DFT results

Q: What does PBEsol give for Ba2SbZnN (P4/mmm, No. 123)?
A: The Hill-averaged shear modulus G_H is 26.54 GPa, the polycrystalline Young's modulus (Hill) is 66.58 GPa, the C11 is 91.96 GPa, the C12 is 12.80 GPa, the C13 is 24.04 GPa and the C33 is 103.0 GPa.

Q: What does PBEsol give for CoPdAu2In (P3m1, No. 156) (remark: not the ground state)?
A: The net spin moment is 0.39 Bohr magnetons per atom.

Task: estimate the PET-OMat-S (machine-learned potential) result for TiIrPtFe (Pmmm, No. 47).
Answer: bulk modulus B 140 GPa

Task: estimate the HSE06 result for HfW2TiO8 (Imm2, No. 44) (in the unit cell of HfZr2TiO8).
Answer: maximum atom-resolved spin moment 1.306 μ_B

Task: estimate the r²SCAN result for TiHfNi (Fmmm).
Answer: crystal density 9.751 g/cc, avg. NN distance r_NN 2.607 Å, lattice constant a 5.049 Å, length of lattice vector b 8.490 Å, c-axis lattice parameter 9.059 Å and ⟨d⟩ from the Hf site to its 15 NNs 3.029 Å

Task: estimate the r²SCAN result for NiGa2Se4 (P-42m, No. 111).
Answer: volume 23.6 A^3/atom

Task: estimate the HISS+SOC result for Cd4Hg3S6Se (R3m, No. 160) (under 4 GPa).
Answer: volume 24.2 A^3/atom

Q: What does rev-vdW-DF2 give for Mn2InGa (P4/mmm, No. 123)?
A: The net spin moment is 1.24 Bohr magnetons per atom.

Task: estimate the r²SCAN result for La2PdZnO6 (R-3, No. 148).
Answer: volume 12.4 A^3/atom

Q: What does r²SCAN give for CsNbO3 (R3m, No. 160)?
A: The ε(0) is 10.8.

Q: What does r2SCAN+D3(BJ) give for SrLa2Se2F4 (I4/mmm, No. 139)?
A: The lowest optical-branch frequency at the BZ center (negative for an imaginary mode) is 68.23 1/cm, the ε_∞ (isotropic average) is 4.623 and the n_∞ (orientational average) is 2.150.

Task: estimate the PBEsol result for CuAgGa2Br8 (C2, No. 5).
Answer: lowest optical-branch frequency at the BZ center (negative for an imaginary mode) 25.82 1/cm, ε_∞ (isotropic average) 3.840 and n_∞ (orientational average) 1.960

Task: estimate the LDA result for Ta3WO6 (R3, No. 146).
Answer: density of states N(E) averaged over approximately E_F ± 0.4 eV 0.536 states/eV per atom

Q: What does AM05 give for half-Heusler TiPtGe (biaxially strained by +0.8% in the (001) plane)?
A: The calculated minimum vertical band gap is 1.773 eV.

Q: What does MACE-MPA-0 (machine-learned potential) give for HfIn3N4 (Pm-3m) (remark: without LO-TO splitting)?
A: The top zone-centre optical mode is 400 1/cm.

Q: What does AM05 give for Hf5Cd (P4/mmm, No. 123) (ε_[100] = -1%, uniaxial)?
A: The volume is 21.1 A^3/atom.

Q: What does r²SCAN give for chalcopyrite CuAlS2 (I-42d, No. 122) (ε_[001] = +2%, uniaxial)?
A: The volume is 18.4 A^3/atom.
When unstrained CuAlS2 (I-42d) is measured, the volume is 18.57 Å³/atom (diffraction).

Task: estimate the PET-OMat-S+D3(BJ) (machine-learned potential) result for Ag2MnZrSe4 (Fmm2).
Answer: volume 26.2 A^3/atom

Q: What does PBEsol give for Fe3Al2Ge (P-3m1, No. 164) (in the unit cell of Fe3Al2Si)?
A: The lowest optical-branch frequency at the BZ center (negative for an imaginary mode) is 194.2 1/cm.

Q: What does PET-MAD-S 1.6 (machine-learned potential) give for Li2Ba2ZrS5 (C2/m, No. 12) (remark: without LO-TO splitting)?
A: The top zone-centre optical mode is 460 1/cm.

Task: estimate the r²SCAN result for LiZnPO4 (I-4, No. 82) (remark: without LO-TO splitting).
Answer: top zone-centre optical mode 1025 1/cm

Task: estimate the PET-OMat-S (machine-learned potential) result for InGa2Al2P5 (R3m, No. 160).
Answer: Hill-averaged shear modulus G_H 43.56 GPa, polycrystalline Young's modulus (Hill) 109.3 GPa, C11 137.8 GPa, C12 44.65 GPa, C13 36.91 GPa and C33 154.6 GPa

Q: What does r²SCAN give for Pb3Se4 (Pbam)?
A: The enthalpy of formation is -0.43 eV per atom.

Q: What does r2SCAN+SOC give for ScHf3Zr2 (P-62m)?
A: The volume is 22.9 A^3/atom.

Q: What does mBJ give for Pb2HfSnO6 (Imm2)?
A: The CBM effective mass is 0.44 mₑ.

Task: estimate the PET-OMat-S (machine-learned potential) result for K2Na2ZrS3Se (Cm).
Answer: volume 36.1 A^3/atom

Task: estimate the r²SCAN result for CdPbF6 (R-3, No. 148) (in the unit cell of MgPbF6) (remark: without LO-TO splitting).
Answer: top zone-centre optical mode 556 1/cm

Task: estimate the r2SCAN+SOC result for Hg5Se4Te (R3m, No. 160).
Answer: enthalpy of formation -0.26 eV per atom

Q: What does LDA give for Al4CO4 (Cmc21, No. 36)?
A: The ε_∞ (isotropic average) is 3.349 and the n_∞ (orientational average) is 1.830.
As measured, Al4CO4 (orthorhombic) has a refractive index of 2.01 (at 589 nm, greatest principal value).

Task: estimate the r²SCAN result for luzonite-type InGa3P4 (P-43m, No. 215) (remark: without LO-TO splitting).
Answer: top zone-centre optical mode 368 1/cm

Task: estimate the r²SCAN result for Nb3Co2Al3 (P-62m, No. 189) (in the unit cell of Nb3Co2In3).
Answer: density of states N(E) averaged over approximately E_F ± 0.2 eV 0.386 states/eV per atom, spin polarisation near the Fermi level 7.46 % and maximum atom-resolved spin moment 1.300 μ_B

Task: estimate the MACE-MPA-0 (machine-learned potential) result for YPt3P (I4mm, No. 107).
Answer: C44 55.71 GPa, VRH Poisson's ratio 0.362, polycrystalline longitudinal elastic wave velocity v_l 4.238 km s⁻¹, v_t (polycrystal) 1.970 km s⁻¹ and Debye temperature Θ_D from the average sound velocity 253.9 K